Simulation summary

With MS2, we obtain for Rb3Ti3O(PO4)3(P2O7) (#29) a computed band gap of 3.02 eV. Experiment gives it a band gap of 3.54 eV (orthorhombic, UV-Vis diffuse reflectance).
Calculations on monoclinic hafnium oxide (#14) (on the r2SCAN structure) with DFT-HSE06 yield a computed band gap of 5.68 eV. Measurements on it find a band gap of 5.9 eV.
Calculations on orthorhombic Sb2Se3 (Pnma) with LAK yield a computed band gap of 1.31 eV. Measurements on it find a band gap of 1.2 eV (orthorhombic, 0 K, approximate).
With DFT-HSE06, we obtain for dolomite calcium magnesium carbonate a computed band gap of 7.21 eV.
Calculations on cubic perovskite CsCaCl3 (Pm-3m) with DFT-r2SCAN yield a computed band gap of 6.14 eV.
With HSEsol, we obtain for manganese phosphorus triselenide (#148) a computed band gap of 2.45 eV. In experiments on it, the band gap is 2.29 eV (295 K, optical transmission).
Calculations on Ba3Ta2Se9 (#14) (on the r2SCAN+rVV10 structure) with B3LYP (remark: it relaxed far from the starting structure) yield a computed band gap of 2.35 eV. Experimentally, it has a band gap of 1.6 eV (monoclinic Ba3TM2Se9 type, powder, 298 K, UV-vis diffuse reflectance).
Calculations on cesium silver antimony chloride double perovskite (on the r2SCAN+rVV10 structure) with r2SCANh yield a computed band gap of 2.14 eV.
Calculations on rhombohedral antimony triiodide (on the r2SCAN+rVV10 structure) with evGW0 yield a computed band gap of 3.12 eV. When it is measured, the band gap is 2.1 eV (single crystal, 295 K, optical absorption).
Calculations on CsSbSe2 (#14) (on the r2SCAN+rVV10 structure) with G0W0 from r2SCAN yield a computed band gap of 2.36 eV.
Calculations on pyrochlore lanthanum hafnate with r2SCAN0 yield a computed band gap of 7.13 eV. As measured, La2Hf2O7 (Fd-3m) has a band gap of 5.6 eV (film, photoconductivity).
Calculations on BaV2O5(SeO3) (#62) with MS2 yield a computed band gap of 2.13 eV. In the lab, it shows a band gap of 2.13 eV (powder, UV-vis diffuse reflectance).